First-principles data

PBEsol gives VFeF6 [R-3] (+2% biaxial strain in the (0001) plane) an atomic volume of 14 Å³/atom.

PET-OMAD-S (machine-learned potential) gives MgCd3Se4 [P-43m] an atomic volume of 28 Å³/atom.

r2SCAN gives MgHgSn₂As₃P [#1] (ε_biax = +0.75% in the (001) plane) an atomic volume of 27 Å³/atom.

r²SCAN+D3(BJ) gives Ti3S5O [P31m] an atomic volume of 18 Å³/atom.

SevenNet-0 (machine-learned potential) predicts that AgFe₂IO₆ [#146] has an atomic volume of 13 Å³/atom.

When unstrained GeO2 (P42/mnm) is measured, the volume is 9.21 Å³/atom (diffraction). rigid-ion Morse (force field) gives argutite (GeO₂) (ε_biax = -2.25% in the (110) plane) an atomic volume of 9 Å³/atom.

When SrY2O4 (Pnma) is measured, the volume is 14.58 Å³/atom (diffraction). HSE06 gives SrY₂O₄ [#227] an atomic volume of 17 Å³/atom.

HSE06 gives Zn2GaPN4 [I-4] (+2% biaxial strain in the (001) plane) an atomic volume of 11 Å³/atom.

r2SCAN predicts that SnB₂TiO₆ [#148] has an atomic volume of 11 Å³/atom.

SevenNet-l3i5 (machine-learned potential) gives AgRhS₂ [#166] an atomic volume of 20 Å³/atom.

vdW-DF3-opt1 gives Ag₂HgSnS₄ [#121] an atomic volume of 24 Å³/atom.

As measured, ScN (Fm-3m) has a volume of 10.94 Å³/atom (diffraction). r2SCAN predicts that ScN [#187] has an atomic volume of 12 Å³/atom.